According to r2SCAN, PtZrHf (space group P4/mmm) has an atomic volume of 20 Å³ per atom. As measured, Mo4O11 (Pna21) has a volume of 15.03 Å³/atom (diffraction). According to r2SCAN+U, Mo4O11 (space group P1) has an atomic volume of 16 Å³ per atom. According to r2SCAN, RhVTi2 (space group P4/mmm) has an atomic volume of 15 Å³ per atom. According to r2SCAN, Ga7Ni5Ca (space group Imm2) has an atomic volume of 14 Å³ per atom. Experiment gives In2Au2Ba (Pnma) a volume of 25.51 Å³/atom (293 K, diffraction). According to r2SCAN, In2Au2Ba (space group Pnma) has an atomic volume of 26 Å³ per atom. According to r2SCAN, Sr2LaAu (space group P4mm) has an atomic volume of 39 Å³ per atom. At the r2SCAN+U level, inverse spinel Co2CuO4 (space group Imma) shows an atomic volume of 10 Å³ per atom. At the r2SCAN level, In2Au4AgCa (space group R-3m) shows an atomic volume of 21 Å³ per atom.